DFT results

compound, space group, method, result, experimental value
MgWO4, "Cmcm, #63", SevenNet-0 (machine-learned potential), lowest ω_opt(Γ) (< 0 if imaginary) 79.97 1/cm, -
delta′-NbN, P63/mmc, DFT (LDA), density of states within about 0.2 eV of the Fermi energy 0.205 states/eV per atom; Fermi-surface average of v_F 4.723 10⁵ m/s, -
In5P2As3, R3m, HSE03, calculated energy band gap 0.60 eV, "In5P2As3 (alloy, F-43m): band gap 0.79 eV (film, 77 K, photoluminescence)"
RbAu3S2, "C2/m, #12", MACE-MPA-0 (machine-learned potential), Hill-averaged shear modulus G_H 6.58 GPa; Young's modulus (Voigt–Reuss–Hill average) 17.00 GPa; ν_VRH 0.293; longitudinal sound velocity v_l (polycrystalline) 1.819 km/s; polycrystalline transverse sound velocity 0.985 km/s; Debye characteristic temperature from elastic data 105.0 K, -